Simulation summary

PdAg2Ba [Cmcm, #63] by PET-OMat-S (machine-learned potential) → bulk modulus B 33 GPa
ZnMnZr2 [P4/mmm, #123], pressurized to 7.5 GPa by r²SCAN → V/N 16.3 Å³ per atom
AlLiO2 [I-42d, #122], I-4 site ordering by r²SCAN → V/N 10.0 Å³ per atom; vs measured: AlLiO2 (P41212): volume 10.52 Å³/atom (diffraction)
GaNiAgSc [P63mc, #186] by r²SCAN → a 4.217 Å, lattice parameter c 8.491 Å, density 7.144 g/cc, average nearest-neighbor distance 2.597 Å, shortest Ag–X distance (X any atom) 2.684 Å
InMn4Ti [F-43m, #216] by GGA-PBEsol (remark: without LO-TO splitting) → top zone-centre optical mode 344 cm⁻¹
Sn3SeTe2 [I4/mmm, #139], [001] axis strained by +1.5%, remaining dimensions unchanged by WC → strain energy per atom 2.876 meV per atom, stress along the uniaxial loading direction (positive for tension) 1.956 GPa
SnGeS3 [P-31m, #162], keeping the SnGeSe3 lattice by LDA → density of electronic states g(E) within roughly 0.2 eV on either side of the Fermi level 0.550 states/eV per atom
monoclinic Co2NiSe4 [C2/m, #12] by r²SCAN → density of electronic states g(E) within roughly 0.2 eV on either side of the Fermi level 0.547 states/eV per atom
GaBa [P-1, #2] by GGA-PBEsol → elastic Debye temperature θ_D 170.5 K
NiCuAl4Ru6 [P3m1, #156], keeping the Ru6Co4CuNi lattice by HISS → calculated bandgap energy 0.00 eV
MnFePt2Ni4 [Pmm2], +0.8% biaxial strain in the (001) plane by BEEF-vdW → density of electronic states g(E) within roughly 0.2 eV on either side of the Fermi level 0.737 states/eV per atom, spin polarization ratio near the Fermi energy -34.09 %, maximum spin magnetic moment on a single atom 3.459 μ_B
WNbGe2Si2 [C2/m, #12], (001) biaxial strain, ε = -1.6% by PET-MAD-S 1.6 (machine-learned potential) → V/N 14.4 Å³ per atom
CaBaNH [P63mc, #186], -1.2% axial strain in the [0001] direction by GGA-PBEsol → electron effective mass m* 2.44 m_e
AlPdMg2 [P4/mmm, #123], [100] axis strained by -3.6%, remaining dimensions unchanged by r²SCAN → density of electronic states g(E) within roughly 0.2 eV on either side of the Fermi level 0.309 states/eV per atom, average Fermi velocity 9.630 10⁵ m/s, strain energy per atom 6.819 meV per atom, stress along the uniaxial loading direction (positive for tension) -3.624 GPa
Zn4CuRu3 [Cmcm, #63] by PBEsol+DMFT → largest persistent d-electron local moment in the paramagnet 0.400 μ_B, maximum instantaneous local moment of a d shell 1.478 μ_B, effective mass enhancement 1.380
Bi2NiNb6 [P-62m, #189] by r²SCAN+rVV10 → density of electronic states g(E) within roughly 0.2 eV on either side of the Fermi level 0.856 states/eV per atom
WTa3Se8 [P-6m2] by HSE06 → calculated bandgap energy 0.00 eV
V7NbB8 [C2, #5], (001) plane strained biaxially by +3%, remaining dimensions unchanged by r²SCAN → density of electronic states g(E) within roughly 0.4 eV on either side of the Fermi level 0.375 states/eV per atom, strain energy per atom 36.04 meV per atom, mean in-plane stress σ_∥ (positive = tensile) 19.11 GPa
Ga4Ni2LuEr [Amm2, #38] by MACE-MPA-0 (machine-learned potential) → enthalpy of formation -0.67 eV per atom
NbTlF8 [Amm2, #38] by PET-MAD-S 1.6 (machine-learned potential) → enthalpy of formation -2.77 eV per atom
Ga2Te5 [I4/m, #87], +1% axial strain in the [100] direction by r²SCAN (remark: doubtful) → electron effective mass m* 0.21 m_e
Al2FeLa3O9 [Cmmm, #65], +0.8% axial strain in the [010] direction by GGA-PBEsol (remark: doubtful) → strain energy per atom 0.679 meV per atom, stress along the uniaxial loading direction (positive for tension) 2.466 GPa
PbRb2Sb2 [Ibam, #72] by SevenNet-0+D3(BJ) (machine-learned potential) → lowest zone-center optical phonon frequency (negative if imaginary) 31.45 cm⁻¹
BiMgRaH [P3m1, #156] by PET-MAD-S 1.6 (machine-learned potential) → lowest zone-center optical phonon frequency (negative if imaginary) 54.73 cm⁻¹
Co4NbTi [F-43m, #216] by vdW-DF2 → density of electronic states g(E) within roughly 0.2 eV on either side of the Fermi level 1.698 states/eV per atom
RhRuTi4 [P4/mmm, #123] by SevenNet-0 (machine-learned potential) → G_VRH 38.05 GPa, modulus of elasticity (Hill average) 106.5 GPa, elastic tensor component C11 228.2 GPa, elastic tensor component C12 160.8 GPa, elastic tensor component C13 153.3 GPa, elastic tensor component C33 211.4 GPa
FeIr6Cu [P4/mmm] by HSE06 (remark: doubtful) → V/N 13.7 Å³ per atom
AlZn4Hf5 [P4/mmm, #123] by HSE12s+SOC → calculated bandgap energy 0.00 eV
Ba3Ge2Si2 [Immm, #71], (001) biaxial strain, ε = +2.25% by mBEEF → density of electronic states g(E) within roughly 0.2 eV on either side of the Fermi level 0.462 states/eV per atom
Zr2TiMoSi4 [Pm] by MACE-MPA-0 (machine-learned potential) → enthalpy of formation -0.71 eV per atom
HgCd5S3TeSe2 [Cm, #8], (001) biaxial strain, ε = -2.4% by r²SCAN → V/N 27.7 Å³ per atom
ScOI [C2/m] by SCAN+rVV10 → orientationally averaged effective hole mass (harmonic average) 0.710 m_e